When tetragonal LaIr$_2$Ga$_2$ (I4/mmm) is calculated with SevenNet-l3i5 (machine-learned potential) (remark: without LO-TO splitting), the maximum zone-center phonon frequency (no LO-TO splitting) is 222 cm⁻¹.
When FeSbO4 (I41md) is calculated with PET-OMat-S (machine-learned potential) (remark: without LO-TO splitting), the maximum zone-center phonon frequency (no LO-TO splitting) is 728 cm⁻¹.
We ran r2SCAN meta-GGA on orthorhombic cadmium hexafluorozirconate (Cmme) and found that its m$_e$* is 0.68 m₀.
When trigonal Sn$_2$TeSe$_6$ (P$\bar{3}$1m) (fixed Sn$_2$TeS$_6$ cell) is calculated with r2SCAN+D3(BJ), the bulk modulus K is 61 GPa.
We ran r2SCAN meta-GGA on rhombohedral SrAsH (R3m) ((0001) plane strained biaxially by -1.5%) and found that its volume per atom is 22.0 A^3/atom.
When tetragonal Cr$_{13}$CoIr$_2$ (P4/mmm) is calculated with DFT (PBEsol) (remark: doubtful), the lowest ω$_{opt}$(Γ) (< 0 if imaginary) is 13.87 cm⁻¹.
We ran SevenNet-l3i5 (machine-learned potential) on cubic IrZn$_7$ (Fm$\bar{3}$m) and found that its G$_{VRH}$ is 8.93 GPa, its Hill-averaged Young's modulus is 26.06 GPa, its c$_{11}$ is 123.3 GPa, its c$_{12}$ is 97.38 GPa, its c$_{44}$ is 6.93 GPa and its VRH Poisson's ratio is 0.459.
When rhombohedral CaCu$_4$In$_2$Sn (R$\bar{3}$m) (fixed CaPd$_4$In$_2$Sn cell) is calculated with DFT (PBEsol), the electronic DOS in a window of about ±0.2 eV centered on the Fermi energy is 0.426 states/eV per atom.
When trigonal RaP$_2$O$_6$ (P$\bar{3}$1m) (fixed RaAs$_2$O$_6$ cell) is calculated with M05, the theoretical band-gap energy is 6.21 eV.
Experiment gives I (Cmce) a volume of 41.15 Å³/atom (100 K, diffraction). We ran rev-vdW-DF2 on tetragonal iodine (I4/mmm) and found that its volume per atom is 37.9 A^3/atom.
When orthorhombic AgCuHgGeTe$_4$ (Ama2) is calculated with N12 (remark: doubtful: it includes the strain energy of another functional's geometry), the formation energy per atom is -0.04 eV/atom.
We ran r2SCAN+D3(BJ) on hexagonal ordered InTe$_{0.5}$Se$_{0.5}$ (P6$_3$mc) and found that its lowest ω$_{opt}$(Γ) (< 0 if imaginary) is 16.12 cm⁻¹.